compound, space group, case, theory, remark, result, measured
WReCo2P2, "Pmn2_1, No. 31", "(100)-oriented surface, 3.8 Å slab", SevenNet-l3i5 (machine-learned potential), -, γ_surf 1.83 J/m², -
As2PN5, "Cm, No. 8", -, PBEsol, -, "relative permittivity εr (electronic contribution, averaged over directions) 6.379; mean long-wavelength refractive index 2.526", -
MgZnGa4O8, F-43m, -, GFN1-xTB (tight binding), -, K0 96 GPa, -
TiO2-II, -, "(010)-oriented surface, 5.6 Å slab", r2SCAN, -, γ_surf 1.09 J/m², "TiO2 (rutile, P42/mnm): mean surface energy 2.2 J/m² (surface enthalpy)"
ordered Ga0.5Al0.5P, "P-4m2, No. 115", "(100)-oriented surface, 5.8 Å slab", PET-OMat-S+D3(BJ) (machine-learned potential), -, γ_surf 1.13 J/m², -
LiMnAs, "P4/nmm, No. 129", -, RPBE, -, electronic density of states near the Fermi level (within about 0.4 eV) 0.465 states/eV per atom; spin polarization ratio near the Fermi energy -0.28 %; largest on-site spin moment 1.848 Bohr magnetons, "LiMnAs (tetragonal, antiferromagnetic, P4/nmm): ordered moment 3.72 μB (for Mn, 1.6 K, neutron powder diffraction)"
Bi2O2Te, -, "(101)-oriented film, about 8 Å thick, orientation given in the ordered crystal's axes, with lanthanum in place of the outermost bismuth", PBEsol, -, mean NN distance 2.454 angstrom; distance between the outermost atomic planes 5.948 angstrom; distance from a substituted site to the nearest host atom in the film 2.233 angstrom, -
WS2, P63/mmc, "sheet, 3 layers", LDA, -, computed E_gap 1.06 eV, "WS2 (monolayer 1H, P63/mmc): optical gap 2.1 eV (monolayer, 78 K, photoluminescence)"
ordered In0.25Ga0.25Al0.5N, "P4mm, No. 99", -, PBE, -, electronic density of states near the Fermi level (within about 0.4 eV) 0.038 states/eV per atom, -
TiSi2O6, "C2, No. 5", -, MS2, doubtful: it includes the strain energy of another functional's geometry, formation energy per atom -2.79 eV/atom, -
NiAl3, "R-3m, No. 166", "(11-20)-oriented surface, 4.3 Å slab", r²SCAN+rVV10, -, electronic density of states near the Fermi level (within about 0.2 eV) 0.644 states/eV per atom, -
TiV2NbO8, "Pmmm, No. 47", -, PBEsol, -, ρ_calc 4.937 g cm⁻³; mean NN distance 1.950 angstrom; cell parameter a 2.924 angstrom; cell parameter along the b axis 6.503 angstrom; unit-cell parameter c 6.555 angstrom; mean bond length at the V site for 6-fold coordination 1.960 angstrom, -
MgAl4, P-1, "Zn substituting for Mg, 1 in 7", PBEsol, -, electronic density of states near the Fermi level (within about 0.4 eV) 0.389 states/eV per atom, -
In5GaAs3P3, "Pm, No. 6", -, HSE06@PBE, -, computed E_gap 0.96 eV, -
ordered CdS0.75Se0.25, "P3m1, No. 156", "Au atom occupying a Cd lattice site (site 4 of 4), 25% Au doping", r2SCAN, doubtful, total spin magnetic moment of the cell 0.162 Bohr magnetons; largest on-site spin moment 0.061 Bohr magnetons, -
L11 NiCu, -, "(10-10)-oriented surface, 3.6 Å slab", PBEsol, -, mean NN distance 2.383 angstrom; slab thickness between the outermost nuclei 2.516 angstrom; minimum interatomic distance 2.317 angstrom, -